According to PBE, Pt3PdSi4 (space group Pm) has a volume of 15 Å³ per atom. According to optB88-vdW, Nb3CB2 (space group Amm2) has a volume of 12 Å³ per atom. At the PBE level, Ni7Sn4 (space group P-6m2) shows a volume of 15 Å³ per atom. According to PET-OMat-S (machine-learned potential), GeSi3 (space group R3m) (-1% biaxial strain in the (0001) plane) has a volume of 21 Å³ per atom. According to SCAN, Ni2InSb (space group Fm-3m) has a volume of 16 Å³ per atom. At the PET-OMAD-S (machine-learned potential) level, rock-salt VO shows a volume of 9 Å³ per atom. In experiments on it, the volume is 8.74 Å³/atom (diffraction). According to rigid-ion Morse (force field), SnSiO4 (space group P2) (+2.4% biaxial strain in the (010) plane) has a volume of 15 Å³ per atom. According to PBEsol, Ga2PAs (space group P3m1) (P3m1 configuration, 17% heteroatomic pairs) has a volume of 21 Å³ per atom. At the PBE level, wurtzite BP (space group P63mc) (-2% biaxial strain in the (0001) plane) shows a volume of 11 Å³ per atom. As measured, unstrained BP (F-43m) has a volume of 11.77 Å³/atom (diffraction). According to PBE+D3, SnSSe (space group Cc) (remark: doubtful: it relaxed to a cell whose proportions differ from the given one's by over 8%) has a volume of 29 Å³ per atom. According to PET-OMat-S+D3(BJ) (machine-learned potential), GaAl7As8 (space group P-4m2) (+1% biaxial strain in the (001) plane) has a volume of 23 Å³ per atom. According to MACE-MPA-0 (machine-learned potential), Sn3Sb4 (space group P6_3/m) (under 1.5 GPa pressure) (remark: doubtful: the cell's symmetry or starting geometry may have kept it from a lower structure) has a volume of 28 Å³ per atom. At the PBE+D3(BJ) level, AlNbAs2I2 (space group P2/m) shows a volume of 25 Å³ per atom. According to PBEsol, Al2PSb (space group R3m) (-1.5% biaxial strain in the (10-10) plane) has a volume of 24 Å³ per atom. At the r2SCAN level, In4N2PSb (space group Cm) ((001) biaxial strain, ε = -1%) shows a volume of 22 Å³ per atom. At the PBEsol level, TaAs (space group F-43m) shows a volume of 24 Å³ per atom. At the PBEsol level, K3NaTe2O6 (space group P-3) ((0001) biaxial strain, ε = -2.4%) shows a volume of 17 Å³ per atom. At the PBEsol level, Bi3Se4Br (space group C2/m) (ε_[010] = -0.8%, uniaxial) shows a volume of 28 Å³ per atom. According to PBE+D3(BJ), Zr2WMoS8 (space group Pm) has a volume of 19 Å³ per atom. According to PBEsol, Ge3Si3N8 (space group R3) has a volume of 10 Å³ per atom. According to PBEsol, 24R-ZnS has a volume of 19 Å³ per atom. Experiment gives ZnS (16-layer polytype, P63mc) a volume of 19.78 Å³/atom (diffraction). According to PBE+U, NaAgVF6 (space group P1) has a volume of 15 Å³ per atom. According to rev-vdW-DF2, Ti2VWSi8 (space group C222) has a volume of 14 Å³ per atom. At the rigid-ion Morse (force field) level, MgZn4O5 (space group R3m) ((0001) biaxial strain, ε = -1.5%) shows a volume of 12 Å³ per atom.